Simulation summary

GGA-PBEsol predicts that Mg2CdZnS4 [R3m] has a volume of 17.6 Å^3/atom. MACE-MPA-0+D3(BJ) (machine-learned potential) predicts that AlCl2I [C2/m] (on the lattice of GaCl2I) (remark: without LO-TO splitting) has a maximum zone-center phonon frequency (no LO-TO splitting) of 532 cm^-1. r²SCAN gives wurtzite-kesterite silver zinc tin sulfide (-0.75% biaxial strain in the (001) plane) an E(ε) − E(0) of 0.647 meV per atom and an average in-plane stress (tensile positive) of -0.598 GPa. GGA-PBEsol gives FeGeF6 [R-3] a density of electronic states g(E) within roughly 0.2 eV on either side of the Fermi level of 0.642 states/eV per atom, an electron spin polarization in an energy window around EF of -100 %, an arithmetic mean of the Voigt and Reuss shear moduli of 26.15 GPa, an E_Hill of 60.17 GPa, a second-order elastic constant C11 of 52.88 GPa and a second-order elastic constant C12 of -3.00 GPa. r²SCAN+SOC gives Hg2Cd3S2Te3 [Imm2] a heat of formation of -0.47 eV per atom. PET-MAD-S 1.6 (machine-learned potential) gives Ba2AuCu [Amm2] a volume of 32.3 Å^3/atom. HSE predicts that Al2PSb [R3m] has a calculated energy band gap of 1.11 eV. HSE predicts that SrRhO6I [P312] has a heat of formation of -1.22 eV per atom. HSE predicts that Sn3GeSi6 [R3m] (+1.12% shear strain between [0001] and [11-20]) has a calculated energy band gap of 0.43 eV. PET-OMat-S (machine-learned potential) predicts that nitinol [Pnma] has a volume of 13.7 Å^3/atom. When TiNi (P21/m) is measured, the volume is 13.73 Å³/atom (diffraction). GGA-PBEsol gives Zr4Co4ZnAg [C2/m] a heat of formation of -0.30 eV per atom. GGA-PBEsol predicts that Sc2PbSb [R-3m] has a lowest q = 0 optical phonon frequency ν_opt (minus sign if imaginary) of 86.48 cm^-1. GGA-PBEsol gives LaLuSi2O7 [C2] an arithmetic mean of the Voigt and Reuss shear moduli of 49.88 GPa, an E_Hill of 132.8 GPa, a VRH Poisson's ratio of 0.332, a polycrystalline P-wave velocity of 6.027 km s⁻¹ and a transverse sound velocity vt of the polycrystalline aggregate of 3.025 km s⁻¹. r²SCAN predicts that NbFeIrNi [P2/m] has a density of electronic states g(E) within roughly 0.4 eV on either side of the Fermi level of 0.475 states/eV per atom, an electron spin polarization in an energy window around EF of -41.65 %, a highest Γ-point phonon frequency of the simulation cell of 257.1 cm^-1 and a largest on-site spin moment of 2.459 Bohr magnetons. GGA-PBEsol predicts that CdZn3STe3 [R3m] has a volume of 27.0 Å^3/atom. HSE predicts that LaHgSi [I4_1md] has a calculated energy band gap of 0.00 eV. GGA-PBEsol gives BaYNi2Si2 [P4mm] a calculated density of 5.477 g/cm³, a mean nearest-neighbour (NN) spacing of 2.556 Å, a unit-cell edge length a of 4.035 Å, a cell length c of 7.445 Å and a mean distance between the yttrium site and the 9 closest atoms of 2.934 Å. SCAN predicts that WPt3 [Pm-3m] has a density of electronic states g(E) within roughly 0.2 eV on either side of the Fermi level of 1.346 states/eV per atom and a mean carrier speed at the Fermi energy of 3.099 10⁵ m/s. GGA-PBEsol predicts that MnFe2Pt3 [P4/mmm] (remark: not the ground state) has a calculated density of 14.91 g/cm³, a mean nearest-neighbour (NN) spacing of 2.610 Å, a unit-cell edge length a of 3.188 Å, a cell length c of 8.240 Å and an average distance from the Pt site to the atoms in its nearest-neighbour shell of 2.776 Å. MACE-MPA-0 (machine-learned potential) predicts that YLuH4 [P4/nmm] (2 + 2 superlattice) has a volume of 11.2 Å^3/atom. MACE-MPA-0 (machine-learned potential) predicts that Ca4Mg4SnGe3 [I4mm] has a heat of formation of -0.54 eV per atom. r²SCAN predicts that Li3In [Fm-3m] (at 3 GPa) has a density of electronic states g(E) within roughly 0.2 eV on either side of the Fermi level of 0.354 states/eV per atom and a mean carrier speed at the Fermi energy of 9.335 10⁵ m/s. DD-RSH-CAM gives Sc2GaAl3N6 [P3m1] a calculated energy band gap of 2.73 eV. PET-OMAD-S (machine-learned potential) predicts that SrCa2Ga [P4mm] has an arithmetic mean of the Voigt and Reuss shear moduli of 12.59 GPa, an E_Hill of 31.56 GPa, a second-order elastic constant C11 of 38.16 GPa, a second-order elastic constant C12 of 12.83 GPa, a second-order elastic constant C13 of 16.69 GPa and a second-order elastic constant C33 of 25.27 GPa.